Computed values

Calculations on triclinic K2H2TeO5 [P-1] with DFT-PBEsol yield a volumetric mass density of 3.13 g/cm³.
With DFT (r2SCAN), we obtain for monoclinic Hf2OsIr2Pt3 [C2/m] a formation enthalpy of -0.90 eV/atom.
Calculations on PdHf2Te2 [I4/mmm] with DFT (r2SCAN) yield a cell volume per atom of 24.1 A^3/atom.
Calculations on cubic Zn2B3O6 [I-43m] (element: Zn, temperature: 1200, vacancies: 2) with PET-MAD, by classical dynamics (remark: an upper limit) yield a log10 of the Zn tracer diffusion coefficient (or its upper bound) at 1200 K with 2% Zn vacancies, from MD with a universal interatomic potential of -7.53 cm²/s and a base-10 logarithm of the zinc ion conductivity (or its upper limit) at 1200 K with 2% vacancies on the zinc sublattice from molecular dynamics using a universal machine-learning potential of -2.45 S/cm.
With VASP (PBEsol with hybrid band edges), we obtain for CuGaSe2 doped with magnesium (10^19 atoms/cm³) and chlorine (10^18.8 atoms/cm³) at a growth temperature of 400 °C, an anion share of 1 and a copper share of 0.1 an acceptor level above the valence band maximum of 0.0408 eV, a decimal logarithm of the compensation charge density in cm⁻³ of 20.51 and a dopant chemical potential relative to saturation of 0.653 eV.
Calculations on the hexagonal ThRu3Si2 (10-10) surface [P6/mmm] with r²SCAN+rVV10 yield a surface energy σ of 2.53 J/m^2.
Calculations on SiO2: α-quartz with 1 C and 2 H added, in charge state +2, structure ea270c with our DFT code (PBEsol) yield a total energy change from the initial state of -0.28 eV.
With our DFT code (PBEsol), we obtain for Ge: germanium with 1 F and 1 Ge added, in charge state +1, structure c085a9 a total energy change from the initial state of 0.37 eV.
With r²SCAN, against HSE06's band edges, we obtain for a H interstitial defect (H_i) in trigonal TlAs2O6 [P-31m] a H_i acceptor level above the VBM of 2.17 eV.
With r²SCAN+D4, we obtain for tetragonal LaBiO2Te [I4mm] a formation enthalpy of -2.15 eV/atom.
Calculations on a H interstitial defect (H_i) in orthorhombic SrGdPt2 [Pmmn] with DFT (r2SCAN) yield a single-atom hydrogen binding energy in the host of 0.37 eV, a ΔV on adding one H atom of 5.9 Å3 and a change in total magnetization of the cell upon insertion of one H atom of 0.00 μ_B.
Calculations on Ca5Au4 [P21/c] with DFT-PBE yield a cell volume per atom of 26.8 A^3/atom. Experiment gives it a volume of 26.10 Å³/atom (diffraction).
With DFT (r2SCAN), we obtain for hexagonal Li2O2 [P63/mmc] a calculated minimum direct band gap of 2.84 eV. As measured, Li2O2 (P63/mmc) has an optical gap of 3.0 eV (powder, 295 K, UV/Vis diffuse reflectance).
Calculations on spinel Y2MgSe4 with hybrid DFT (HSE06) yield a calculated bandgap of 2.17 eV.
Calculations on Pt3Sn/Pt(111) under −2% strain at 110 °C with RPBE yield a centre of gravity of the d band of -2.43 eV and a lowest swap energy with the first subsurface layer of 0.45 eV.
With r²SCAN+rVV10, we obtain for TlSbO3 [Fd-3m] a magnetization M of 0.00 Bohr magnetons per atom.